First-principles data

Q: What does r2SCAN give for Mn3Cu2Be11 (Pm-3m)?
A: The maximum local magnetic moment is 2.91 Bohr magnetons, the Js is 0.69 T, the magnitude of the spin polarisation P at the Fermi energy is 13 % and the FM stabilisation energy against the most favourable competing order is 92 meV per magnetic atom.

Q: What does r2SCAN give for Be4NiO5 (R3m)?
A: The atomic volume is 7.4 Å³/atom.

Q: What does r2SCAN+U give for AlNiO2 (P21/m, no. 11)?
A: The ρ_calc is 4.94 g/cm³ and the E_hull (compound itself excluded from the hull) is 233 meV atom⁻¹.

Task: estimate the r2SCAN+U result for iron vanadate (FeVO4) (Cc, no. 9).
Answer: bulk modulus K 119 GPa
When FeVO4 (P2/c) is measured, the bulk modulus is 174 GPa (high-pressure powder XRD).

Q: What does r2SCAN give for SrTaCu2As3 (P-4m2)?
A: The ρ_calc is 7.21 g/cm³, the E_hull (compound itself excluded from the hull) is 268 meV atom⁻¹, the energy of cohesion is 4.10 eV/atom and the N(EF) is 0.57 per eV per atom.

Q: What does r2SCAN give for Ba2Mg(NH2)6 (R-3)?
A: The bulk modulus K is 16 GPa.

Task: estimate the r2SCAN+U result for Gd2FeCrO6 (P21/c).
Answer: ρ_calc 7.57 g/cm³ and E_hull (compound itself excluded from the hull) 7 meV atom⁻¹

Task: estimate the r2SCAN+rVV10 result for Al2Ge2K3Mn5O18 (P1, no. 1).
Answer: maximum local magnetic moment 3.16 Bohr magnetons, Js 0.00 T and FM stabilisation energy against the most favourable competing order -22 meV per magnetic atom